Within DFT (r2SCAN), CuCo (R-3m) (remark: doubtful: it includes the strain energy of another functional's geometry) is found to have a heat of formation of 0.11 eV/atom.

Within evGW@r2SCAN, Ga2In3N5 (C2/m) (lattice parameters set to In3Al2N5 values) is found to have a calculated VBM–CBM gap of 1.71 eV.

MgSn2Br6 (C2/m) was studied in DFT (LDA) (remark: without LO-TO splitting), where its ω_max(Γ) equals 295 1/cm.

Within r2SCAN+rVV10, SnPdSe4 (C2/m) (C2/m before relaxation) is found to have a lattice parameter a of 11.62 Å, a b-axis lattice constant of 3.783 Å, a length of lattice vector c of 6.480 Å, a crystal density of 6.417 g cm⁻³, an average distance from each atom to its closest neighbor of 2.555 Å and a conventional-cell β of 100.7 °.

Within DFT (r2SCAN), AgCo (R-3m) is found to have a magnetic moment per atom of 0.94 μB per atom.

Within MACE-MPA-0 (machine-learned potential), CuGeBi2 (I-42d) is found to have a V/N of 30.4 Å³ per atom.

Within MACE-MPA-0 (machine-learned potential), Sc2Cu6Ge (C2/m) (+1.5% uniaxial strain along [100]) is found to have a V/N of 14.9 Å³ per atom.

Pt3Rh2Fe (P3m1) was studied in DFT (r2SCAN) (remark: doubtful: it includes the strain energy of another functional's geometry), where its heat of formation equals -0.06 eV/atom.

Within DFT-PBEsol, holmium polonide (I4/mmm) is found to have a length of lattice vector c of 6.342 Å, a crystal density of 9.669 g cm⁻³, an average distance from each atom to its closest neighbor of 3.171 Å and a minimum first-shell coordination distance d_min of Ho of 3.171 Å.

Within hybrid DFT (HSE06), BeCd2Te2Se (Cm) (on the lattice of BeZn2Te2Se) is found to have a calculated VBM–CBM gap of 1.75 eV.

Within rev-vdW-DF2, HfPtS3Te (P3m1) is found to have a photon energy at which the absorption coefficient reaches 10 μm⁻¹ of 1.187 eV, a 589 nm reflectivity of 39.12 %, a refractive index at 589 nm of 3.782, a k at 589 nm of 1.408, a refractive index at 193 nm of 1.898 and a k at 193 nm of 1.946.

In experiments on Y2CoGa8 (P4/mmm), a = 4.226, c = 11.04 Å (Ho2CoGa8 type). Y2CoGa8 (P4/mmm) was studied in DFT (r2SCAN), where its crystal density equals 6.762 g cm⁻³, its average distance from each atom to its closest neighbor equals 2.733 Å, its lattice parameter a equals 4.201 Å, its length of lattice vector c equals 11.06 Å and its mean bond length between the Y site and its 12 nearest neighbours equals 2.984 Å.

Within HISS, Mn2N (P63/mmc) is found to have a calculated VBM–CBM gap of 0.00 eV.

In7GaSe4S4 (P3m1) was studied in CAM-B3LYP, where its calculated VBM–CBM gap equals 3.77 eV.

Within DFT (r2SCAN), CSi4 (Imm2) is found to have a lattice parameter a of 3.499 Å, a b-axis lattice constant of 17.63 Å, a length of lattice vector c of 5.044 Å, a crystal density of 2.655 g cm⁻³, an average distance from each atom to its closest neighbor of 2.051 Å and a minimum first-shell coordination distance d_min of C of 1.911 Å.

W2TiTaSi4C8 (Cm) was studied in MGGAC, where its D(E) averaged from about 0.4 eV below to about 0.4 eV above E_F equals 0.319 states/eV per atom.

Within MS1, Mg2SiGeP2As2 (P1) (ordered, space group P1, 58% unlike pairs) is found to have a direction-averaged hole mass m_h (harmonic mean) of 0.340 mₑ.

Within hybrid DFT (HSE06), In4AlP3SbAs (Cm) (P1 order with 67% unlike pairs) is found to have a crystal density of 4.825 g cm⁻³, an average distance from each atom to its closest neighbor of 2.527 Å, a lattice parameter a of 7.324 Å, a b-axis lattice constant of 21.16 Å, a length of lattice vector c of 7.323 Å and a conventional-cell β of 109.7 °.

Within HSE06@PBE, KLaSn2O6 (I-42m) (+1% biaxial strain in the (001) plane) is found to have a calculated VBM–CBM gap of 3.18 eV.

Experiment gives P2O5 (amorphous) an optical gap of 8.6 eV (UV absorption edge). Within SOGGA11, phosphorus pentoxide (P63/mmc) is found to have a calculated VBM–CBM gap of 1.64 eV.

Within DFT-PBEsol, Ga2CuHf6 (P-62m) is found to have a D(E) averaged from about 0.2 eV below to about 0.2 eV above E_F of 0.938 states/eV per atom.

Within SevenNet-l3i5 (machine-learned potential), VBaNaF6 (P312) (under biaxial strain of +1% in the (0001) plane) is found to have a V/N of 17.4 Å³ per atom.

AgMnI4 (C2) was studied in DFT-PBEsol (remark: not the ground state), where its magnetic moment per atom equals 0.00 μB per atom.

Within r2SCAN-L, Zn2TlKP2 (P-3m1) is found to have a V/N of 23.9 Å³ per atom.

RhLi4O4 (I4/m) was studied in BEEF-vdW, where its maximum spin magnetic moment on a single atom equals 1.716 μ_B.

Experimentally, Ga2U (P6/mmm) has a volume of 20.52 Å³/atom (diffraction). Within DFT (r2SCAN), Ga2U (P6/mmm) (remark: doubtful: the cell's symmetry or starting geometry may have kept it from a lower structure) is found to have a V/N of 19.0 Å³ per atom.

PdPtCo6 (Fm-3m) was studied in DFT-PBEsol, where its magnetic moment per atom equals 1.39 μB per atom.

Within DFT-PBEsol, Ti6ZnSn (P4/mmm) (+0.75% biaxial strain in the (001) plane) is found to have a V/N of 16.5 Å³ per atom.

Within PET-OMat-S (machine-learned potential), AlCuNiMo (P4mm) is found to have a V/N of 12.9 Å³ per atom.

Ag4PdCa5 (P4/mmm) ([100] axis strained uniaxially by -0.5%) was studied in DFT (r2SCAN), where its length of lattice vector c equals 18.36 Å, its crystal density equals 5.053 g cm⁻³, its average distance from each atom to its closest neighbor equals 3.146 Å, its minimum first-shell coordination distance d_min of Pd equals 3.073 Å, its maximum first-shell bond length around palladium equals 3.073 Å and its mean transverse normal strain equals 0.160 %.

AuFe2WN (P4/mmm) was studied in hybrid DFT (HSE06) (remark: not the ground state), where its D(E) averaged from about 0.2 eV below to about 0.2 eV above E_F equals 0.242 states/eV per atom, its near-E_F spin polarization equals -37.24 % and its maximum spin magnetic moment on a single atom equals 2.916 μ_B.

As measured, C14H16Cu2N8S4 (P-1) at ambient pressure has a volume of 11.05 Å³/atom (100 K, diffraction). C14H16Cu2N8S4 (P-1) (at 1.5 GPa) was studied in r2SCAN+D3(BJ), where its V/N equals 9.9 Å³ per atom.